Simulation summary

| Formula | Space group | System | Functional | Remark | Result | measured |
|---|---|---|---|---|---|---|
| Ni₂HfSrSb₂ | R3m | - | SevenNet-0 (machine-learned potential) | without LO-TO splitting | highest phonon wavenumber at q = 0 (without LO–TO splitting) 227 cm⁻¹ | - |
| ZrHfSe₄ | P2₁/m | - | DFT-PBE | - | calculated density 6.871 g/cm3; mean nearest-neighbour (NN) spacing 2.707 Å; cell parameter a 7.383 Å; length of lattice vector b 3.955 Å; c 10.02 Å; lattice angle β of the conventional cell 104.6 ° | - |
| ZnMgO₂ | P3m1 | -2% biaxial strain in the (0001) plane | DFT-PBEsol | - | ε⊥ (normal to the (0001) plane) 2.132 % | - |
| ScN | P63/mmc | started as NiAs type | DFT-PBEsol | - | bulk modulus B0 199 GPa | ScN (Fm-3m): bulk modulus 221 GPa (powder, synchrotron XRD in a diamond anvil cell to 53.9 GPa) |
| ZnCdMg₂O₄ | C2/m | +2% biaxial strain in the (100) plane, other dimensions held | DFT-PBEsol | doubtful | strain energy Es 9.277 meV/atom | - |
| t-ZrO₂ | - | -0.75% uniaxial strain along [110] | PET-OMAD-S (machine-learned potential) | - | strain energy Es 0.789 meV/atom; longitudinal stress in uniaxial tension (+) or compression (−) -3.052 GPa | - |
| kesterite SnZnCu₂Se₄ | - | - | DFT-PBEsol | - | atomic volume 23 Å³ per atom | SnZnCu2Se4 (I-42m): volume 22.93 Å³/atom (diffraction) |
| GaAs | - | - | GFN1-xTB (tight binding) | - | atomic volume 24 Å³ per atom | volume 22.59 Å³/atom (diffraction) |
| NiGe | Pm-3m | - | SCAN | - | density of states within about 0.2 eV of the Fermi energy 0.478 states/eV per atom; Fermi velocity averaged over the Fermi surface 6.743 10⁵ m/s | - |
| Al₂CuAg₂Ir | P-4m2 | at 16 GPa | DFT-PBEsol | - | density of states within about 0.2 eV of the Fermi energy 0.314 states/eV per atom | - |
| TiO₂ | P4₂/nmc | at 7.5 GPa | hybrid DFT (HSE06) | - | theoretical smallest direct gap 3.948 eV | TiO2 (anatase, I41/amd) at ambient pressure: smallest direct gap 3.98 eV (experiment quoted from earlier work) |
| HfTiCrN₃ | Imm2 | - | DFT-PBEsol | - | atomic volume 10 Å³ per atom | - |